[PBE] fcc copper(311) slab, t_film = 4.3 Å: electron work function = 4.22 eV [experiment: work function = 4.42 eV ((311) face)]
[LDA] PdSe2 (space group Pa-3), (010) surface, 6.3 Å film: electron work function = 5.40 eV [experiment: PdSe2 (puckered pentagonal layered, Pbca): work function = 4.88 eV (film, 20 layers, Kelvin probe force microscopy)]
[PBEsol] O'3-NaNiO2 (space group C2/m), (100) surface, 10.0 Å film: electron work function = 5.17 eV
[PBE] L12 Fe3Ga(111) slab, t_film = 8.3 Å: electron work function = 4.59 eV
[PBE] rhombohedral C2Hf5N3(100) slab (space group R-3m, #166), t_film = 11.1 Å: electron work function = 4.74 eV
[rev-vdW-DF2] orthorhombic CN2Ti3(010) slab (space group Cmmm, #65), t_film = 6.4 Å: electron work function = 3.68 eV
[PBE] orthorhombic O4TaTi(010) slab (space group Cmmm, #65), t_film = 6.8 Å: electron work function = 3.98 eV
[r2SCAN] trigonal SSnTe (space group P3m1, #156), freestanding sheet, 2L: electron work function = 5.02 eV
[r2SCAN] tetragonal AsNiRh(100) slab (space group P4/nmm, #129), t_film = 3.6 Å: electron work function = 4.84 eV
[r2SCAN] rutile WO2 (space group P42/mnm), (100) surface, 12.5 Å film: electron work function = 5.93 eV [experiment: WO2 (P21/c): work function = 4.95 eV]
[PBEsol] tetragonal CoFe2Ni(110) slab (space group P4/mmm, #123), t_film = 4.1 Å: electron work function = 4.91 eV
[BLYP] tetragonal ordered Zr0.5Hf0.5N(110) slab (space group P4/mmm, #123), t_film = 9.0 Å: electron work function = 2.25 eV